Calculated properties

At the SevenNet-l3i5 (machine-learned potential) level, PbCsFBr2 (space group P4/mmm, #123) (remark: without LO-TO splitting) shows a highest zone-center phonon frequency of 159 cm-1.

At the GGA-PBEsol level, PdLi2O2 (space group Immm, #71) (remark: without LO-TO splitting) shows a highest zone-center phonon frequency of 616 cm-1.

According to SevenNet-0 (machine-learned potential), ordered Sn0.4Si0.6 (space group Cm, #8) (-1% biaxial strain in the (001) plane) (remark: without LO-TO splitting) has a highest zone-center phonon frequency of 438 cm-1.

At the PET-OMAD-S (machine-learned potential) level, Pd5Ca (space group P6/mmm, #191) (remark: without LO-TO splitting) shows a highest zone-center phonon frequency of 283 cm-1.

At the Stillinger-Weber (force field) level, ordered Cd0.5Hg0.5Se (space group P3m1, #156) (remark: without LO-TO splitting) shows a highest zone-center phonon frequency of 249 cm-1.

According to PET-OMat-S (machine-learned potential), TiVO4 (space group I-4m2) (remark: without LO-TO splitting) has a highest zone-center phonon frequency of 593 cm-1.

At the PET-OMAD-S (machine-learned potential) level, NbSi5C3Ge3 (space group P3m1) (remark: without LO-TO splitting) shows a highest zone-center phonon frequency of 751 cm-1.

At the SevenNet-0 (machine-learned potential) level, SnGeO4 (space group Cmmm) (+1.5% shear strain between [010] and [001]) (remark: without LO-TO splitting) shows a highest zone-center phonon frequency of 757 cm-1.

According to GGA-PBEsol, zinc-blende HgSe (space group F-43m, #216) (remark: without LO-TO splitting) has a highest zone-center phonon frequency of 128 cm-1. In experiments on it, the highest zone-centre phonon is 133 cm⁻¹ (90 K, Raman scattering).

At the PW91 level, GePb7 (space group P-43m, #215) (remark: without LO-TO splitting) shows a highest zone-center phonon frequency of 154 cm-1.

At the MACE-MPA-0 (machine-learned potential) level, Hf2PbBaS6 (space group P4/mmm, #123) (remark: without LO-TO splitting) shows a highest zone-center phonon frequency of 394 cm-1.

According to r2SCAN+D3(BJ)-ATM, ordered Ga0.25Al0.75As (space group Amm2, #38) (+3% uniaxial strain along [100], other dimensions held) (remark: without LO-TO splitting) has a highest zone-center phonon frequency of 378 cm-1.

According to PET-MAD-S 1.6 (machine-learned potential), LT-PtTiGe (-0.5% biaxial strain in the (111) plane) (remark: without LO-TO splitting) has a highest zone-center phonon frequency of 253 cm-1.

According to GGA-PBEsol, AlRu2Mo (space group Fm-3m, #225) (at 6 GPa) (remark: without LO-TO splitting) has a highest zone-center phonon frequency of 332 cm-1.

At the GGA-PBEsol level, CdHgSSe (space group Pmm2, #25) (remark: without LO-TO splitting) shows a highest zone-center phonon frequency of 251 cm-1.

According to GGA-PBEsol, Hf3GeO8 (space group P-43m, #215) (remark: without LO-TO splitting) has a highest zone-center phonon frequency of 734 cm-1.